Calculated properties

crystal & space group & case & theory & remark & result & lab value \\
\hline
hexagonal niobium nitride & P6$_3$mc & - & DFT (r2SCAN) & - & mass density 6.767 g/cm^3; ⟨d$_{NN}$⟩ 1.973 angstrom; lattice constant a 3.175 angstrom; c 6.012 angstrom; shortest distance between niobium and a neighbouring atom 1.973 angstrom & NbN (hexagonal): density = 8.4 g/cm³ \\
trigonal N3 Sc2 Y1 & P-3m1 & under uniaxial strain of +1% in the [0001] direction & DFT-PBE & without LO-TO splitting & highest Γ-point phonon frequency 598 cm-1 & - \\
monoclinic Fe1 K1 Te2 & C2/c & - & DFT-PBEsol & - & net spin moment 0.00 μB/atom & - \\
B1 indium phosphide & - & - & r2SCAN+SOC & - & bulk modulus B 86 GPa & bulk modulus = 130 GPa (NaCl, high-pressure phase, extrapolated to zero pressure, ADXD) \\
rock-salt SnAs & Fm-3m & - & WC & - & V/N 23.3 Å3/atom & - \\
tetragonal Fe3 Pd2 Pt1 & P4/mmm & - & LAK & - & net spin moment 1.78 μB/atom & - \\
PdNiSi2 & Pmn21 & +1.8% shear strain between [001] and [100] & PW91 & - & average DOS within approximately ±0.2 eV of the Fermi level 0.308 states/eV per atom & - \\
Pt1 S4 Sn1 & - & atomically thin sheet, biaxial strain ε$_∥$ = -1% & DFT-PBEsol & - & ionization energy 6.19 eV & - \\
Ge2Sc2Se5 & P-3m1 & - & DFT (LDA) & - & calculated bandgap energy 0.71 eV & - \\
zinc-blende Si$_{0.5}$Ge$_{0.5}$ & F-43m & - & DFT-PBE & - & V/N 21.9 Å3/atom & - \\
rhombohedral ordered Sn$_{0.5}$Ge$_{0.5}$Se$_{0.5}$Te$_{0.5}$ & R3m & - & DFT (r2SCAN) & - & V/N 28.2 Å3/atom & - \\
monoclinic As1 Cu6 S8 Sb1 & Pm & - & PET-OMAD-S (machine-learned potential) & without LO-TO splitting & highest Γ-point phonon frequency 324 cm-1 & - \\
tetragonal Ba2 O6 Sn1 Ti1 & P4mm & - & rigid-ion Morse (force field) & doubtful & V/N 13.4 Å3/atom & - \\
LiMoP2O8 & P21/c & -3% uniaxial strain along [100] & DFT-PBE & - & lattice constant a 4.920 angstrom; length of lattice vector b 8.473 angstrom; c 8.083 angstrom; mass density 3.299 g/cm^3; ⟨d$_{NN}$⟩ 1.590 angstrom; distance from oxygen to the closest atom in its first coordination shell 1.480 angstrom & - \\
orthorhombic ordered TaSi$_{0.75}$Ge$_{0.25}$ & Pmmm & - & DFT-PBEsol & - & average DOS within approximately ±0.2 eV of the Fermi level 0.419 states/eV per atom & - \\
monoclinic barium titanate & Pm & - & DFT-PBEsol & - & lattice constant a 4.009 angstrom; length of lattice vector b 3.964 angstrom; c 4.022 angstrom; mass density 6.059 g/cm^3; ⟨d$_{NN}$⟩ 2.077 angstrom; β angle of the conventional unit cell 90.17 degrees & BaTiO3 (perovskite, P4mm): density = 6.02 g/cm³ \\
hexagonal indium monotelluride & P6$_3$/mmc & -3.6% (0001) biaxial strain, out-of-plane dimension fixed & PBE+D3(BJ) & without LO-TO splitting & highest Γ-point phonon frequency 216 cm-1 & - \\
rhombohedral Mo1 N5 Ti3 Zr1 & R3m & -2.4% (0001) biaxial strain, out-of-plane dimension fixed & PET-OMat-S (machine-learned potential) & - & strain energy per atom 23.04 meV atom⁻¹; mean biaxial stress (tension positive) -15.96 GPa & - \\
NiAs-type nickel bismuthide & - & under uniaxial strain of +2% in the [0001] direction & DFT (r2SCAN) & without LO-TO splitting & highest Γ-point phonon frequency 194 cm-1 & - \\
orthorhombic Mo2 N3 W1 & Cmc2$_1$ & ε$_{biax}$ = -0.75% in the (001) plane & DFT (r2SCAN) & - & average DOS within approximately ±0.4 eV of the Fermi level 0.446 states/eV per atom; strain energy per atom 2.725 meV atom⁻¹; mean biaxial stress (tension positive) -5.398 GPa & - \\
orthorhombic In1 Ni1 Ti1 & Amm2 & - & DFT (LDA) & - & V/N 15.6 Å3/atom & - \\
rhombohedral gallium phosphide & R-3m & - & DFT-PBE & - & elastic stiffness constant C$_{33}$ 174.8 GPa; elastic stiffness constant C$_{44}$ 44.26 GPa; Poisson's ratio from the Hill-averaged bulk and shear moduli 0.209; Vickers hardness predicted by an empirical model 7.539 GPa; longitudinal wave speed c$_L$ in a polycrystal 5.840 km s⁻¹; transverse acoustic velocity v$_T$ in polycrystalline form 3.543 km s⁻¹ & GaP (F-43m): Poisson's ratio = 0.31 (single crystal), Knoop hardness = 9.45 GPa (25 g load, varies by ±1550 MPa with indenter orientation), longitudinal speed of sound = 6.33 km/s, transverse speed of sound = 3.75 km/s \\
rhombohedral silver aluminate & R-3m & - & MACE-MPA-0 (machine-learned potential) & - & V/N 10.9 Å3/atom & AgAlO2 (P63/mmc): volume = 11.09 Å³/atom (diffraction) \\
trigonal Cd5 Pb1 Se6 & P3m1 & ε$_{biax}$ = +2.4% in the (0001) plane & DFT (LDA) & - & calculated lowest direct band-gap energy E$_{dir}$ 0.655 eV & - \\